DFT results

We ran optB88-vdW on monoclinic ordered Si₀.₅Ge₀.₃₇₅Sn₀.₁₂₅ in Pm and found that its formation energy is 0.08 eV/atom.

When tetragonal ZnK₂SiS₄ in I4̄ is calculated with DFT-PBEsol, the formation energy is -1.04 eV/atom.

We ran PET-OMAD-S (machine-learned potential) on tetragonal Rh₂BaGeP in I4mm and found that its lowest optical phonon frequency at Γ (imaginary shown as negative) is 82.24 1/cm.

When cubic ordered RuGa₀.₅Al₀.₅ in Fm3̄m (keeping the Co₂GaAl lattice) is calculated with SCAN, the density of states N(E) averaged over approximately EF ± 0.2 eV is 0.609 states/eV per atom and the average band velocity magnitude at EF is 6.448 10⁵ m/s.

When CdHgZn2Se3Te in P1 is calculated with r²SCAN+D3(BJ) (remark: doubtful: it includes the strain energy of another functional's geometry), the formation energy is -0.58 eV/atom.

We ran DFT-PBEsol on Ta4Mo in R-3m and found that its elastic constant C33 is 337.4 GPa, its elastic constant C44 is 79.95 GPa, its νH is 0.348, its polycrystalline longitudinal sound velocity is 4.486 km/s, its transverse elastic wave velocity in the polycrystal is 2.167 km/s and its Debye temperature (elastic) is 281.4 K.

When hexagonal Au₂Ba in P6/mmm is calculated with DFT-r2SCAN, the volume per atom is 28.3 Å³/atom. In experiments on Au2Ba (P6/mmm), the volume is 27.44 Å³/atom (diffraction).

When tetragonal K₂TeBr₄I₂ in I4/m is calculated with DFT-r2SCAN, the direction-averaged hole mass mh (harmonic mean) is 1.124 m_e.

When monoclinic ThNa₂Br₂I₄ in C2/m is calculated with r²SCAN+D3(BJ)-ATM+SOC (remark: doubtful: it relaxed to a cell whose proportions differ from the given one's by over 8%), the volume per atom is 41.2 Å³/atom.

When tetragonal CuPdHfSi₂ in I4̄m2 is calculated with AM05, the volume per atom is 14.5 Å³/atom.

When orthorhombic Cu₄TiAgPt₄ in Pmmm (biaxially strained by -1.5% in the (100) plane) is calculated with EAM (force field) (remark: doubtful: it relaxed to a cell whose proportions differ from the given one's by over 8%), the lowest optical phonon frequency at Γ (imaginary shown as negative) is 36.34 1/cm.

When Na4Br3Cl in Pm-3m is calculated with DFT (LDA), the formation energy is -2.06 eV/atom.

When TlHCl in I4/mmm is calculated with PET-MAD-S 1.6 (machine-learned potential), the bulk elastic modulus is 4 GPa.

We ran DD-RSH-CAM on triclinic Ga₂InAlS₄Se₂ in P1 (uniaxially strained by +2.4% along [010]) and found that its calculated band gap is 2.10 eV.

When orthorhombic Ba₂Te₂SeS₃ in Fmm2 is calculated with DFT (LDA) (remark: doubtful: it includes the strain energy of another functional's geometry), the energy relative to the composition-weighted average of BaTeSe₂ and BaTeS₂ in their P4mm forms is 7.621 meV atom⁻¹.

We ran DFT-HSE06 on rhombohedral CdB₂SiO₆ in R3̄ and found that its formation energy is -2.32 eV/atom.

When Nb4Cu in Fmmm is calculated with DFT-r2SCAN, the lowest optical phonon frequency at Γ (imaginary shown as negative) is 71.13 1/cm.

We ran HSE12 on orthorhombic MoV₂O₈ in Cmm2 (biaxially strained by +1% in the (001) plane) and found that its calculated minimum direct energy gap is 2.975 eV.

We ran DFT-PBEsol on monoclinic AlIn₂P₂As in Cm and found that its direction-averaged hole mass mh (harmonic mean) is 0.168 m_e, its G_Hill is 34.20 GPa, its Young's modulus E in the Hill approximation is 88.05 GPa, its νH is 0.287 and its HV (empirical estimate) is 5.165 GPa.

When tetragonal NiNbBaAs₂ in I4̄m2 is calculated with AM05, the volume per atom is 21.4 Å³/atom.

We ran DFT-r2SCAN on rhombohedral AuYO₂ in R3̄m and found that its calculated band gap is 3.04 eV.

We ran DFT-r2SCAN on CsRb3Au2HCl in Pm and found that its electron effective mass m* is 0.67 m_e.

When monoclinic Ag₄SrBa₃Se₆ in Cm is calculated with SevenNet-0 (machine-learned potential), the bulk elastic modulus is 38 GPa.

We ran MACE-MPA-0 (machine-learned potential) on tetragonal RuCrZrTa in P4mm and found that its volume per atom is 16.2 Å³/atom.

When rhombohedral Nb₂B in R3m is calculated with DFT-r2SCAN, the formation energy is -0.29 eV/atom.

We ran DFT-PBEsol on NaCu3O2 in P2 and found that its formation energy is -0.62 eV/atom.

We ran r²SCAN+D3(BJ) on β-GaSe in P63/mmc (started as P63/mmc) and found that its Tr(κL)/3 at 300 K is 18.81 W m⁻¹ K⁻¹, its phonon thermal conductivity perpendicular to the c-axis at 300 K is 27.27 W m⁻¹ K⁻¹, its lattice thermal conductivity κL along c at 300 K is 1.897 W m⁻¹ K⁻¹ and its average κL at 300 K (isotopically pure) is 19.86 W m⁻¹ K⁻¹. Experimentally, GaSe (P-6m2) has a thermal conductivity of 16.2 W/(m K) (single crystal, in the basal plane, 300 K, read from curves of Guseinov & Rasulov 1966) and a thermal conductivity of 2 W/(m K) (single crystal, along c, 300 K, read from curves of Guseinov & Rasulov 1966). Experimentally, GaSe (phase not stated) has a thermal conductivity of 9 W/(m K) (in the basal plane).

We ran DFT-PBEsol on cubic PdCuSc₂ in Fm3̄m (keeping the Sc₂PtPd lattice) and found that its calculated band gap is 0.00 eV.

When monoclinic LiInCaS₃ in C2/m is calculated with DFT-r2SCAN, the volume per atom is 20.1 Å³/atom.

When monoclinic Y₂C₃N₆ in C2/m (-4.5% (001) biaxial strain, out-of-plane dimension fixed) is calculated with PET-OMAD-S (machine-learned potential) (remark: without LO-TO splitting), the ω_max(Γ) is 2152 1/cm.

We ran DFT-PBEsol on cubic RuNbAs in F4̄3m and found that its formation energy is -0.48 eV/atom.

When BaCuGe3 in I4mm (on the lattice of BaAuGe3) is calculated with rev-vdW-DF2, the density of states N(E) averaged over approximately EF ± 0.2 eV is 0.319 states/eV per atom.